Computed values

crystal; symmetry; case; experimental value; theory; remark; result
silver(I) nitrate (AgNO₃); R3̄c; -; -; DFT (PBEsol); -; computed minimum direct energy gap 1.561 eV
ordered Cd₀.₅Hg₀.₅Te; R3m; -; -; BLYP; -; atomic volume 39.0 Å³/atom
NbWAl₁₀; P312; -; -; DFT (PBEsol); -; formation energy -0.19 eV per atom
Hf₃GeO₈; Pmmm; -; -; DFT (PBE); -; atomic volume 12.1 Å³/atom
NiSb; P63/mmc; started as wurtzite; -; PET-OMat-S (machine-learned potential); -; total energy with respect to the P63/mmc structure 290.0 meV atom⁻¹
TiO2; P3221; -; TiO2 (rutile, P42/mnm): highest zone-centre phonon = 24.78 THz, or 826.6 cm⁻¹ (B2g mode, Raman scattering); rigid-ion Morse (force field); without LO-TO splitting; highest-frequency Γ mode without LO–TO splitting 951 cm⁻¹
manganese metagermanate (MnGeO₃); R3c; -; -; mBJ; not the ground state; CBM effective mass 0.35 m₀
Ti₂TaNbSi₈; Cm; uniaxial [001] strain of -1%; -; DFT (PBEsol); -; atomic volume 14.2 Å³/atom
Na₂CoAlO₄; C2/m; uniaxial [001] strain of -0.8%; -; PET-MAD-S 1.6 (machine-learned potential); -; atomic volume 9.3 Å³/atom
ordered In₀.₂Al₀.₈Sb; Cm; -; -; revPBE; -; computed minimum direct energy gap 1.080 eV
Nb₄VN₅; I4/mmm; +1% (100) biaxial strain; -; MACE-MPA-0 (machine-learned potential); -; "E(ε) − E(0) 2.033 meV atom⁻¹; mean in-plane stress σ∥ (positive = tensile) 3.070 GPa"
SnSi₃CGe₃; Cm; -; -; PET-OMAD-S (machine-learned potential); -; min. optical phonon freq. at Γ (imag. as negative) 49.80 cm⁻¹
ordered MgS₀.₅Se₀.₅; R3̄m; +2.4% (112̄0) biaxial strain; -; DFT (PBEsol); without LO-TO splitting; highest-frequency Γ mode without LO–TO splitting 334 cm⁻¹
BiPb₂TaO₆; Fm3̄m; -; -; DFT (PBEsol); -; atomic volume 15.6 Å³/atom
Rb4CrS4; P-43m; -; -; DFT-LDA; -; net magnetization 0.22 μB per atom
hafnium germanate (HfGeO₄); Cmmm; +2% biaxial (001) strain at constant perpendicular cell length; -; DFT-LDA; -; static εr 21.8
AuBiH4; Cmmm; at 2 GPa; -; rev-vdW-DF2; -; atomic volume 12.5 Å³/atom
indium(II) telluride (InTe); -; two-dimensional crystal, constrained to the InSe lattice; -; r2SCAN meta-GGA; -; ionization potential (IP) 5.22 eV
K₃Cl₂Br; I4/mmm; uniaxial [110] strain of +1%; -; DFT (PBEsol); -; average transverse strain -0.119 %
TaSbO₅; P2/m; +2.4% (001) biaxial strain; -; HSE06@PBE; -; computed band-gap energy 1.78 eV
PtPb₄; P4/nbm; at p = 6 GPa; PtPb4 (P4/nbm) at ambient pressure: a = 6.664, c = 5.978 Å (diffraction); DFT (PBEsol); -; "a-axis length 6.571 Å; cell length c 5.665 Å; calculated density 13.90 g/cc; avg. NN distance rNN 2.843 Å; d_min(Pb–first shell) 2.843 Å; longest Pb bond length in the first coordination shell 3.657 Å"
L12 Fe₃Ga; -; uniaxial [001] strain of -1.5%; unstrained Fe3Ga (Fm-3m): ordered moment = 2.5 μB (for Fe); DFT (PBEsol); -; "average electron speed at the Fermi level 2.786 10⁵ m/s; largest on-site spin moment 2.388 μB; E(ε) − E(0) 0.441 meV atom⁻¹; uniaxial stress (tension positive) -0.706 GPa"
In₂GaSb₂P; Imm2; -; -; DFT (PBEsol); -; formation energy -0.07 eV per atom
AuGaS₂; P3m1; constrained to the AuInS₂ lattice; -; r2SCAN meta-GGA; -; "density of states within about 0.2 eV of the Fermi energy 0.230 states/eV per atom; average electron speed at the Fermi level 3.714 10⁵ m/s"
B₆N₅Sb; R32; -; -; GFN1-xTB (tight binding); doubtful: it relaxed to a cell whose proportions differ from the given one's by over 8%; min. optical phonon freq. at Γ (imag. as negative) -229.4 cm⁻¹
LiNi6Al6; P6/mmm; -; -; DFT (PBE); -; formation energy -0.52 eV per atom
Ge4SSe2Te; Pm; +1.5% uniaxial strain along [001]; -; rev-vdW-DF2; -; "a-axis length 4.419 Å; cell parameter along the b axis 3.927 Å; cell length c 11.23 Å; calculated density 5.180 g/cc; avg. NN distance rNN 2.560 Å; d_min(S–first shell) 2.410 Å"
Ti₄ZnSnN₂; P6̄m2; -0.5% (0001) biaxial strain; -; DFT-LDA; -; out-of-plane strain ε⊥ for the (0001) orientation 0.417 %
LiNiGa₂; Fm3̄m; -; -; r2SCAN meta-GGA; -; "density of states within about 0.2 eV of the Fermi energy 0.226 states/eV per atom; average electron speed at the Fermi level 10.41 10⁵ m/s; Voigt–Reuss–Hill shear modulus 55.78 GPa; Young's modulus E in the Hill approximation 143.3 GPa; C11 144.0 GPa; C12 94.57 GPa"
titanium monocarbide (TiC); P6₃/mmc; -; TiC (Fm-3m): volume = 10.13 Å³/atom (diffraction); MACE-MPA-0 (machine-learned potential); -; atomic volume 10.6 Å³/atom
FeCoPtNi; Pmmm; uniaxial [001] strain of -0.8%; unstrained Fe0.25Co0.25Ni0.25Pt0.25 (alloy, Fm-3m): saturation moment per atom = 1.456 μB (50 K, isothermal magnetization curve); DFT (PBE); -; net magnetization 1.38 μB per atom
Ti₃Nb; Amm2; -; -; rev-vdW-DF2; doubtful: it relaxed to a cell whose proportions differ from the given one's by over 8%; "density of states within about 0.2 eV of the Fermi energy 1.739 states/eV per atom; average electron speed at the Fermi level 2.488 10⁵ m/s; total energy with respect to the Pm3̄m structure -43.54 meV atom⁻¹"